Simulation summary

HSE06 predicts that CsK(BH4)2 (R-3m, no. 166) has a calculated band gap of 6.98 eV.
r²SCAN gives In6TeO12 (R-3) a calculated band gap of 1.92 eV.
r2SCANh gives Cs2Mo3O10 (C2/c) a calculated band gap of 4.75 eV.
HSE06 predicts that ZnSeO3 (Pnma, no. 62) has a calculated band gap of 5.18 eV.
DD-r2SCANH with spin-orbit coupling gives LaTaN3 (C2/m, no. 12) a calculated band gap of 1.92 eV.
HSE06 predicts that MgGaAlTe4 (I-4, no. 82) has a calculated band gap of 2.24 eV.
HSE06 gives Ag2MgGeSe4 (I-4, no. 82) a calculated band gap of 1.56 eV.
HSE06 predicts that mazorite (Ba3(PO4)2) has a calculated band gap of 7.07 eV.
In experiments on SnS2 (P63mc), the band gap is 2.22 eV (4-layer polytype, optical absorption). an optimally tuned hybrid with spin-orbit coupling gives 4H-SnS2 (P6_3mc, no. 186) a calculated band gap of 2.13 eV.
HSE06 gives CdGaAsS (R3m) a calculated band gap of 1.39 eV.
HSE06 predicts that Li2CN2 (I4/mmm) has a calculated band gap of 4.88 eV.
HSE06 predicts that Cu2CdGeTe3S (Cm, no. 8) has a calculated band gap of 0.74 eV.
Experimentally, Fe2TiSi (full Heusler L2_1, Fm-3m) has a band gap of 0.4 eV (film, 300 K, optical absorption). HSE06 gives Fe2TiSi (Fm-3m) a calculated band gap of 1.93 eV.
HSE06 gives Ag2HgSiTe4 (I-4, no. 82) a calculated band gap of 1.16 eV.
r²SCAN gives TlIn2GaTe4 (I222) a calculated band gap of 0.53 eV.
HSE06 gives BiInO2 (P6_3/mmc, no. 194) a calculated band gap of 0.00 eV.
HSE06 predicts that BaTe2 (I4/mcm, no. 140) has a calculated band gap of 1.14 eV.
HSE06 predicts that KOH (P21/c) has a calculated band gap of 5.60 eV.
HSE06 predicts that CsTeF5 (Pnma, no. 62) has a calculated band gap of 6.36 eV.
HSE06 gives Ca3Al3N5 (P-1, no. 2) a calculated band gap of 3.81 eV.
Experiment gives Ba2OTe (P4/nmm) a band gap of 2.93 eV (single crystal, optical absorption edge). an optimally tuned hybrid with spin-orbit coupling gives Ba2OTe (P4/nmm) a calculated band gap of 3.19 eV.
HSEsol predicts that In4SnSe8 (R3m, no. 160) has a calculated band gap of 0.45 eV.
r²SCAN predicts that La2Rh4Ga3 (Cmce, no. 64) has a calculated band gap of 0.00 eV.
HSE06 gives Pb2GeO4 (P4_2/mbc, no. 135) a calculated band gap of 2.94 eV.
HSE06 predicts that CaLaMgTaO6 (Pc, no. 7) has a calculated band gap of 5.94 eV.
In experiments on FeSi2 (Cmce), the band gap is 0.85 eV (β, direct). evGW0 gives FeSi2 (Cmce) a calculated band gap of 1.13 eV.
r²SCAN predicts that YMn2PN (Cmcm, no. 63) has a calculated band gap of 0.00 eV.
HSE06 gives Cd2TeSe (P-4m2) a calculated band gap of 1.36 eV.
HSE06 predicts that CdGa2GeAs4 (I-42m, no. 121) has a calculated band gap of 0.91 eV.
r²SCAN gives La2ThSe5 (Pnma, no. 62) a calculated band gap of 1.47 eV.
r2SCAN+rVV10 predicts that HgGa4Sb4Te (Cm) has a calculated band gap of 0.25 eV.
HSE06 predicts that Zn3Mn9O16 (P-4m2, no. 115) has a calculated band gap of 2.78 eV.